Calculated properties

| compound | space group | functional | result | expt. |
|---|---|---|---|---|
| tetragonal Ga<sub>2</sub>SnTe | I-42d | G0W0 from r²SCAN (with r²SCAN's spin-orbit coupling added) | minimum vertical band gap from one-shot GW with spin-orbit coupling 0.48 eV; calculated energy of the minimum direct gap above E<sub>g</sub> in G₀W₀ with SO coupling 0.00 eV | - |
| orthorhombic SrCuZn<sub>2</sub> | Cmcm | r2SCAN meta-GGA | bulk modulus K 49 GPa | - |
| tetragonal Sc<sub>4</sub>ZrAu<sub>5</sub> | P4/m | r2SCAN meta-GGA | calculated density 10.73 g/cm3; cohesive energy of the solid 4.68 eV/atom; density of states at the Fermi energy 0.617 per eV per atom | - |
| AgBO2 | Cc | HSE06 hybrid DFT | calculated direct band gap 2.83 eV | - |
| orthorhombic NbO<sub>2</sub> (niobium dioxide) | Pbcn | r²SCAN+rVV10 | energy width ΔE of the transparent range above the lowest plasmon resonance 1.49 eV; width of the photon-energy interval showing hyperbolic behaviour 0.06 eV; C*<sub>ab</sub> 38; CIELAB lightness 58; CIELAB a* 2; b* 38 | - |
| hexagonal TaSi<sub>2</sub>P<sub>4</sub> | P6<sub>3</sub>/mmc | r²SCAN+D4 | enthalpy of formation -0.38 eV/atom | - |
| tetragonal ordered ZnSn<sub>0.5</sub>Si<sub>0.5</sub>N<sub>2</sub> | I-4 | HSE06 hybrid DFT | net spin moment 0.00 μB per atom | - |
| NiTa2O6 | P321 | r²SCAN+U | maximum atomic magnetic moment μ<sub>max</sub> 1.71 Bohr magnetons; spontaneous magnetization 0.00 T; FM stabilisation energy against the most favourable competing order -4 meV per magnetic atom | NiTa2O6 (P42/mnm): ordered moment 1.6 μB (for Ni, 1.5 K, neutron powder diffraction) |